Computed values

| Compound | Symmetry | Method | Volume per atom [Å3/atom] | experimental value |
|---|---|---|---|---|
| Pd₃NiSi₃Ge | Pm, #6 | DFT-r2SCAN | 14.4 | - |
| MnTe₂ | Pa3̄, #205 | SevenNet-l3i5 (machine-learned potential) | 25.0 | - |
| LaYLu₄N₆ | C2, #5 | PET-MAD-S 1.6 (machine-learned potential) | 14.2 | - |
| ordered Sc₀.₆Ga₀.₂Al₀.₂N | Imm2, #44 | DFT-PBEsol | 10.3 | - |
| V₄Ru₄Ir₅ | I4/m, #87 | PET-MAD-S 1.6 (machine-learned potential) | 13.8 | - |
| rock-salt SrPo | - | DFT-HSE06 | 40.1 | volume 39.23 Å³/atom (diffraction) |
| A15 V₃As | - | DFT-r2SCAN | 13.1 | - |
| Ta4Nb | I4/m | DFT-PBEsol | 17.6 | - |
| Mg3Y2Cu | P63/mmc | DFT-r2SCAN | 23.3 | - |
| GeSiC₃ | Imm2, #44 | DFT-r2SCAN | 10.0 | - |
| ordered Cs₁.₅K₁.₅H₂F | C2, #5 | SCAN+rVV10 | 25.1 | - |
| RbKAu2 | Amm2 | DFT-PBEsol | 33.0 | - |
| ordered ZrRhIn₀.₅Ga₀.₅ | Amm2, #38 | DFT-r2SCAN | 17.8 | - |
| BaGdO₃ | R3̄c, #167 | DFT-PBEsol | 16.2 | - |
| SiBiTe3 | P-31m | BEEF-vdW | 37.1 | - |
| MgIn2Se2Te2 | C2 | DFT-HSE06 | 32.7 | - |
| CaAg2GeS4 | I222 | DFT-PBEsol | 20.9 | - |
| Sr₂AgPdNi₄Au₄ | C2, #5 | DFT-PBEsol | 17.7 | - |
| fluorite PaO₂ | - | DFT-PBEsol | 13.1 | volume 14.00 Å³/atom (diffraction) |
| Ag₈In | I4/mmm, #139 | DFT-PBEsol | 17.1 | - |
| La₄PtNi₃ | Pmm2, #25 | PET-OMat-S (machine-learned potential) | 23.5 | - |
| BaSrOsRhO6 | R3 | DFT-PBEsol | 12.6 | - |
| Nb₅In₂ | C2/m, #12 | DFT-PBEsol | 18.5 | - |
| CuAgAu₂In₂Al₂Te₈ | C2, #5 | DFT-HSE06 | 31.1 | - |
| Pb3Sn2Se5 | Immm | DFT-PBEsol | 27.6 | - |
| Ba₂AuO₂I | R3̄m, #166 | DFT-HSE06 | 28.8 | - |
| Zr₂IrPtSi₂ | Pmn2₁, #31 | DFT-PBEsol | 15.9 | - |
| ordered YIn₀.₂₅Ga₀.₇₅Al₂ | I4/mmm, #139 | DFT-r2SCAN | 19.5 | - |
| NaCu₄Se₃S | P3m1, #156 | PET-OMat-S (machine-learned potential) | 19.1 | - |
| ordered Zn₀.₅Mg₀.₂₅Cd₀.₂₅S₀.₇₅Se₀.₂₅ | Pm, #6 | DFT (LDA) | 21.8 | - |
| Co₅PdCu₂O₂ | I4/mmm, #139 | DFT-PBEsol | 10.9 | - |
| ordered Hf₁.₅Ti₀.₅BiP | P3m1, #156 | PET-OMAD-S (machine-learned potential) | 20.1 | - |